When CdS (P63mc) is measured, the ionisation energy is 7.21 eV. When a (11-20) slab of wurtzite CdS (8.4 Å film) is calculated with r²SCAN, the E_vac − E_VBM is 6.38 eV.
When a nanosheet of SnGeS₂Se₂ is calculated with PBEsol (remark: doubtful), the E_vac − E_VBM is 6.10 eV.
In experiments on WS2 (R3m), the ionisation energy is 5.74 eV (film, 1 layer). When a nanosheet of WS₂ in P6₃/mmc (3 layers) is calculated with PBE, the E_vac − E_VBM is 5.00 eV.
We ran PBE on a (11-20) slab of MgZnO₂ in P3m1 (6.6 Å film) and found that its E_vac − E_VBM is 5.81 eV.
When a sheet of In2SeS in P3m1 (2 layers) is calculated with vdW-DF-C09, the E_vac − E_VBM is 5.77 eV.
When Te (P3121) is measured, the ionisation energy is 4.9 eV (sum of gap and electron affinity). We ran PBE on a (0001) slab of trigonal Te (6.0 Å film) and found that its E_vac − E_VBM is 5.64 eV.
We ran PBEsol on the (11-20) surface of In3Ga2As3Sb2 in R3m (8.6 Å film) and found that its E_vac − E_VBM is 4.77 eV.
We ran PBEsol on a (11-20) slab of AlBiO₃ in R-3 (7.6 Å film) and found that its E_vac − E_VBM is 5.95 eV.